Simulation summary

Cd₃ZnTe₃Se (R3m); GGA-PBEsol; mean atomic volume: 30.7 A^3/atom
Al₅YN₆ (C2/m); PET-MAD-S 1.6 (machine-learned potential); mean atomic volume: 9.3 A^3/atom
ZrPbH3 (Cmcm); PET-MAD-S 1.6 (machine-learned potential); mean atomic volume: 13.3 A^3/atom
ordered W₀.₅Mo₀.₅Se₂ (Pmmn); MACE-MPA-0+D3(BJ) (machine-learned potential); mean atomic volume: 20.6 A^3/atom
W₃Ge₂Si₄ (Fmm2); GGA-PBEsol; mean atomic volume: 13.9 A^3/atom
W₂TaHf₂C₅ (C2/m); rev-vdW-DF2; mean atomic volume: 11.1 A^3/atom
CsCl-type CuY; GGA-PBEsol; mean atomic volume: 19.7 A^3/atom
N-phase NbNaO₃; AM05; mean atomic volume: 12.1 A^3/atom; vs experiment: volume 11.93 Å³/atom (84 K, diffraction)
Hf2ZrSe6 (C2/m); PET-OMat-S+D3(BJ) (machine-learned potential); mean atomic volume: 24.3 A^3/atom
GaAlAs2 (Cm); LDA; mean atomic volume: 22.4 A^3/atom
ordered PtS₀.₂₅Se₁.₇₅ (Pm); rev-vdW-DF2; mean atomic volume: 20.3 A^3/atom
HfGeSi4N8 (R3m); GFN1-xTB (tight binding); mean atomic volume: 9.7 A^3/atom
BiLiCl₄ (C2/m); SevenNet-l3i5+D3(BJ) (machine-learned potential); mean atomic volume: 25.5 A^3/atom
ordered WSe₁.₅S₀.₅ (Cm); GFN1-xTB (tight binding); mean atomic volume: 18.2 A^3/atom
NiO (P4₂/mmc); rigid-ion Morse (force field); mean atomic volume: 11.8 A^3/atom; vs experiment: NiO (Fm-3m): volume 9.11 Å³/atom (diffraction)
GeSi₂C₂Sn (Cm); GGA-PBE; mean atomic volume: 15.7 A^3/atom
η-AuSn4 (Ccce); GGA-PBEsol; mean atomic volume: 24.7 A^3/atom; vs experiment: AuSn4 (Aea2): volume 24.84 Å³/atom (diffraction)
AlIn₃PSb₃ (Amm2); PET-MAD-S 1.6+D3(BJ) (machine-learned potential); mean atomic volume: 30.6 A^3/atom
Al₃N₂As (P3m1); GGA-PBEsol; mean atomic volume: 13.6 A^3/atom
CuSr₂O₂Br₂ (I4/mmm); GGA-PBE; mean atomic volume: 21.9 A^3/atom; vs experiment: volume 19.50 Å³/atom (diffraction)
GaIn₂AlAs₄ (P4̄2m); GGA-PBEsol; mean atomic volume: 25.4 A^3/atom
GaAgK₂F₆ (Fm3̄m); WC; mean atomic volume: 15.5 A^3/atom
Al₆As₃PSb₂ (C2); GGA-PBEsol; mean atomic volume: 24.5 A^3/atom
Na3LiB4O8 (P1); SevenNet-l3i5 (machine-learned potential); mean atomic volume: 12.7 A^3/atom